Computed values

monoclinic Ba2BiO6Ta, uniaxial strain ∥ [001]: +0.75% | CAM-B3LYP | threshold energy for strong absorption (10 per micrometer): 6.797 eV | R at 589 nm: 10.80 % | 589 nm refractive index: 1.979 | imaginary part of the refractive index at 589 nm: 0.000 | 193 nm refractive index: 2.422 | imaginary part of the refractive index at 193 nm: 0.010
cristobalite-type GeO2 (P4_12_12) | PBEsol (remark: without LO-TO splitting) | ω_max(Γ): 908 cm^-1 [measured: GeO2 (rutile, P42/mnm): highest zone-centre phonon = 870 cm⁻¹ (B2g Raman)]
tetragonal Co2Hf2InIr2Pb (P-4m2) | PET-OMat-S (machine-learned potential) | elastic tensor component C44: 79.72 GPa | Poisson's ratio from the Hill-averaged bulk and shear moduli: 0.329 | longitudinal sound speed in the polycrystalline material: 4.069 km/s | speed of sound (shear waves, polycrystal): 2.055 km/s | elastic Debye temperature θD: 267.1 K
In3Ga3PAs5 (R3), +1% uniaxial strain along [0001] | HSE06 | computed band gap: 0.44 eV
tetragonal SbSe3Sm4 (I4/mmm), under biaxial strain of -2% in the (001) plane | r2SCAN (remark: doubtful: the run may have ended in a false, metastable or unconverged electronic or spin state) | magnetization M: 2.87 μB per atom
monoclinic C3H2F6O4S2 (P2_1) | r2SCAN+D3(BJ) | cell volume per atom: 12.4 A^3/atom [measured: volume = 13.13 Å³/atom (294 K, diffraction)]
La3Te4 (I-43d) | r2SCAN | cell volume per atom: 32.8 A^3/atom [measured: volume = 31.88 Å³/atom (diffraction)]
α-O2Te (P4_12_12) | PBEsol | cell volume per atom: 14.4 A^3/atom [measured: volume = 14.70 Å³/atom (diffraction)]